First-principles data

Mg4GeSe4S [#8]
functional: r²SCAN
V/N: 20.4 A^3/atom

InGaO3 [Cmc21], +1.5% uniaxial strain along [100]
functional: HSE06+D3(BJ)
V/N: 12.2 A^3/atom
measured: unstrained InGaO3 (P63/mmc): volume = 11.42 Å³/atom (diffraction)

Nb3TaP3N [#8]
functional: PBEsol
V/N: 14.3 A^3/atom

barium palladium antimonide (BaPdSb) [#187]
functional: PBEsol
V/N: 29.0 A^3/atom

Ga2SnS [I-42d]
functional: LDA
V/N: 23.8 A^3/atom

Co5PtNi2 [I4/mmm]
functional: PET-OMat-S (machine-learned potential)
V/N: 11.6 A^3/atom

ZrTiGe2O8 [Immm]
functional: r²SCAN
V/N: 10.5 A^3/atom

tin nickel fluoride (Sn2NiF6) [#147]
functional: r2SCAN+rVV10
V/N: 13.5 A^3/atom

Ga4BAs5 [R3m], -0.5% uniaxial strain along [11-20]
functional: PBE0
V/N: 20.9 A^3/atom

thortveitite (Sc2Si2O7)
functional: LDA
V/N: 11.2 A^3/atom
measured: volume = 11.47 Å³/atom (diffraction)

SrBaKRbI6 [#146]
functional: r²SCAN
V/N: 51.9 A^3/atom

WTiS2Te2 [#187], uniaxial strain ε = +2% along [11-20]
functional: r2SCAN+rVV10
V/N: 22.6 A^3/atom

Mg3PCl3 [#6]
functional: r2SCAN+SOC
V/N: 27.3 A^3/atom

calcium lithium indium sulfide (CaLi2InS4) [#121]
functional: HSE06
V/N: 21.0 A^3/atom

PbGeSn2S3Se [#6]
functional: PBEsol
V/N: 24.3 A^3/atom

ZrPd2Au intermetallic [#139]
functional: MACE-MPA-0 (machine-learned potential)
V/N: 17.0 A^3/atom

C-type Lu2Si2O7, (100) plane strained biaxially by +3%
functional: PBEsol
V/N: 12.9 A^3/atom
measured: unstrained Lu2Si2O7 (C2/m): volume = 12.51 Å³/atom (293 K, diffraction)

HfFeIrIn intermetallic [#216], (110) plane strained biaxially by +2.4%
functional: OFR2
V/N: 16.1 A^3/atom

Cu2GaAlSe4 [I-4]
functional: r2SCAN+D3(BJ)
V/N: 21.4 A^3/atom

BaMgPd2Zn2 intermetallic [#164]
functional: AM05
V/N: 21.0 A^3/atom

GaHg2CuTeS3 [#8]
functional: PBEsol
V/N: 23.6 A^3/atom

Ti2HfZn intermetallic [#139]
functional: PET-OMat-S (machine-learned potential)
V/N: 17.6 A^3/atom

titanium molybdenum germanide (TiMoGe4) [#22]
functional: LDA
V/N: 14.8 A^3/atom

cesium chloride (CsCl3) [#166]
functional: vdW-DF3-opt1
V/N: 29.8 A^3/atom

potassium barium antimonide (KBaSb) [#194]
functional: r²SCAN
V/N: 39.1 A^3/atom

hafnium sulfide (HfS2) [#166]
functional: vdW-DF-C09
V/N: 21.9 A^3/atom

VLi3S2Se2 [#35]
functional: PET-MAD-S 1.6 (machine-learned potential)
V/N: 27.2 A^3/atom

LiCsSeO4 [#216]
functional: PBEsol
V/N: 19.4 A^3/atom

MgZn5CdTe7 [Cm]
functional: MACE-MPA-0 (machine-learned potential)
V/N: 31.4 A^3/atom

CaAl2ZrO6 [R3]
functional: r²SCAN
V/N: 10.1 A^3/atom

MoIr intermetallic [#65]
functional: r²SCAN
V/N: 14.9 A^3/atom
measured: MoIr (Pmma): volume = 14.64 Å³/atom (diffraction)

ScPt2Cu intermetallic [#139]
functional: HSE06
V/N: 15.3 A^3/atom